- Pb1 Se2 (I4/mcm): r2SCAN+rVV10 elastic shear modulus 22 GPa, Young's modulus E 59 GPa
- chalcopyrite AgInS2 (I-42d), temperature: 300: r2SCAN+rVV10 phonon thermal conductivity κ$_{ph}$ in the direction where it is highest, from the Boltzmann equation with r2SCAN at 300 K 0.71 W m-1 K-1, isotopically pure average lattice thermal conductivity at 300 K (r2SCAN, BTE) 0.70 W m-1 K-1, Γ$_{4ph}$/Γ$_{total}$ of heat-carrying phonons at 300 K (r2SCAN, BTE) 40.3 %, mean free path above which phonons carry half of the heat at 300 K (Boltzmann transport, r²SCAN) 5.3 nm, a-axis lattice thermal conductivity at 300 K (r2SCAN, phonon BTE) 0.70 W m-1 K-1, κ$_L$ along b at 300 K (r2SCAN, phonon BTE) 0.70 W m-1 K-1
- Be5 Po1 Te4 (R3m): r2SCAN+rVV10 volume 22.9 Å³/atom
- Pt2 Ta1 (Immm), spin-orbit: if heavy: the bands' velocities (r2SCAN, with PBEsol's spin-orbit correction) r2SCAN plasma frequency 5.85 eV
- As4 Br1 Ca2 Pr3 (R$\bar{3}$m), temperature: 300: Boltzmann equation in r2SCAN+rVV10 (remark: without scattering by electrons) directionally averaged lattice thermal conductivity κ$_L$ at 300 K from the r2SCAN phonon BTE 2.98 W m-1 K-1, lattice thermal conductivity along the least conductive direction at 300 K (dispersion-corrected r2SCAN) 1.20 W m-1 K-1, maximum-to-minimum directional phonon thermal conductivity ratio at 300 K from vdW-corrected r²SCAN 3.2
- In1 N1 O4 (P2/c), start: r²SCAN: G0W0@r2SCAN lowest direct E$_g$^QP (G0W0 from r2SCAN) 5.02 eV, difference between the direct and fundamental band gaps (G0W0 from r2SCAN) 0.08 eV
- anti-ThCr2Si2-type La$_2$BiO$_2$: r2SCAN+rVV10 crystal density 7.39 g/cm^3, decomposition energy ΔE$_d$ (compound minus competing phases) -105 meV per atom, cohesive energy of the solid 6.29 eV per atom, D(E$_F$) 0.15 per eV per atom
- O4 Sc3 (P2/c): DFT (r2SCAN) volume 12.1 Å³/atom
- ZrIrIn (P-62m): DFT (r2SCAN) elastic shear modulus 60 GPa, Young's modulus E 161 GPa
- Ga3 In1 N4 (Pmn2$_1$), temperature: 300: DFT (r2SCAN) phonon thermal conductivity κ$_{ph}$ in the direction where it is highest, from the Boltzmann equation with r2SCAN at 300 K 84.75 W m-1 K-1, isotopically pure average lattice thermal conductivity at 300 K (r2SCAN, BTE) 84.98 W m-1 K-1, Γ$_{4ph}$/Γ$_{total}$ of heat-carrying phonons at 300 K (r2SCAN, BTE) 4.1 %, mean free path above which phonons carry half of the heat at 300 K (Boltzmann transport, r²SCAN) 392.2 nm, a-axis lattice thermal conductivity at 300 K (r2SCAN, phonon BTE) 79.11 W m-1 K-1, κ$_L$ along b at 300 K (r2SCAN, phonon BTE) 68.58 W m-1 K-1 [measured: In0.25Ga0.75N (alloy, P63mc): thermal conductivity = 2.8 W/(m K) (film, 608 nm, 295 K, time-domain thermoreflectance)]
- tetragonal Ba2YCu3O6 (P4/mmm): r2SCAN+U volume 14.7 Å³/atom [measured: volume = 14.75 Å³/atom (diffraction)]
- Cl4 Hg1 K2 (Pbam): r2SCAN+rVV10 maximum zone-center phonon frequency without the nonanalytic correction 273 1/cm, position of the strongest Raman peak between 120 and 400 cm⁻¹ 234 1/cm, Raman scattering efficiency of the strongest peak in the 120–400 cm⁻¹ range 312.3 10⁻⁹ per cm and steradian, area of the most intense Raman band in the 120–400 cm⁻¹ range as a percentage of the full-spectrum area 40 %, Raman efficiency summed over all non-longitudinal modes between 120 and 400 cm⁻¹ 490.2 10⁻⁹ per cm and steradian
- Mg1 O1 (F$\bar{4}$3m), temperature: 300: Boltzmann equation in r2SCAN directionally averaged lattice thermal conductivity κ$_L$ at 300 K from the r2SCAN phonon BTE 126.69 W m-1 K-1, smallest eigenvalue of the κ$_L$ tensor at 300 K (r2SCAN-BTE) 126.69 W m-1 K-1, ratio of largest to smallest principal lattice thermal conductivity at 300 K from the phonon Boltzmann equation at the r²SCAN level 1.00, mean relative phonon linewidth at 300 K (BTE, r2SCAN) 0.40 %, ratio of coherence conductivity κ$_c$ to total lattice thermal conductivity κ$_L$ at 300 K (BTE with the r2SCAN functional) 1.00 % [measured: Mg1 O1 (Fm-3m): thermal conductivity = 42 W/(m K) (ceramic, 293 K, commercial material)]
- SnGe2O6 (P-31m): DFT (r2SCAN) crystal density 6.57 g/cm^3, decomposition energy ΔE$_d$ (compound minus competing phases) 21 meV per atom, cohesive energy of the solid 4.93 eV per atom
- Mg6 Pd3 Sn1 (P4/mmm): DFT (r2SCAN) magnetic moment per atom 0.00 μB/atom
- Ta3Cu (Pm-3n), (210) surface: DFT (r2SCAN) γ$_{surf}$ 2.57 J m⁻²